Computed values

[DFT-PBEsol] La2Co2AlGe [P4mm]: atomic volume = 20.2 A^3/atom
[DFT-PBEsol] threefold-coordinated F in 3 nm HfO2 on 1.6 nm SiO2 with a +0.4 V dipole: equivalent oxide thickness teq = 2.28 nm
[VASP (PBE, half hole)] Si–CH2–Si dimer with HO on the left and OH on the right at −1% applied strain: O 1s XPS peak shift = -1.13 eV
[DFT (r2SCAN)] CdI2-type IrTe2: theoretical band gap = 0.00 eV [lab value: IrTe2 (C2/m): band gap 0 eV (a metal, no gap)]
[r²SCAN+rVV10] zinc-blende ZnSe [F-43m], (100) surface: specific surface energy = 0.73 J/m2 [lab value: ZnSe (F-43m): surface energy 0.6 J/m² ((110) face, fracture energy, fracture experiments)]
[r²SCAN+rVV10] MoSi2-type Hf2Cu [I4/mmm]: magnetization M = 0.00 Bohr magnetons per atom
[DFT (r2SCAN)] monoclinic LiAl3O(BO4)(BO3) [P2_1/m]: ρ = 3.43 g/cm³, cohesive energy Ec = 6.35 eV/atom
[DFT (r2SCAN)] Dy5Pd2Bi [I4/mcm]: atomic volume = 25.8 A^3/atom
[our DFT code (PBEsol)] HfO2: polar orthorhombic HfO2 with 2 H added, in charge state +2, structure 80802c: energy referenced to the starting point = -0.34 eV
[DFT (r2SCAN)] trigonal CuGa [P-3m1]: magnetization M = 0.00 Bohr magnetons per atom
[B3LYP-D3(BJ) saddle energies with OrbMol vibrations in Eyring rates] HF with O=C(O)C(F)F as an additive (temperature 220 °C, pressure 10000 Pa) (remark: the pressure is the additive's, beside 1,000 Pa of HF): relative contribution of the additive-assisted pathway to the total nitride etch rate = 0.98, base-10 logarithm of the etch rate of the nitride in nm/min = -1.35, log10 of the selectivity toward nitride = 4.98
[DFT-PBE] U [Fm-3m], (111) surface: specific surface energy = 1.58 J/m2
[DFT (r2SCAN)] tetragonal Ba2Rh3IrP4 [P-4m2], (001) face: specific surface energy = 0.70 J/m2
[DFT-PBE] tetragonal CsCu2Se2 [I4/mmm], (103) face: specific surface energy = 0.16 J/m2
[r²SCAN+U] Sr2MnFeO6 [R-3m]: atomic volume = 11.6 A^3/atom
[r²SCAN+rVV10] monoclinic Ce4H(NH2)3N4 [Cm]: ρ = 5.61 g/cm³, energy relative to competing phases = 33 meV/atom, cohesive energy Ec = 4.71 eV/atom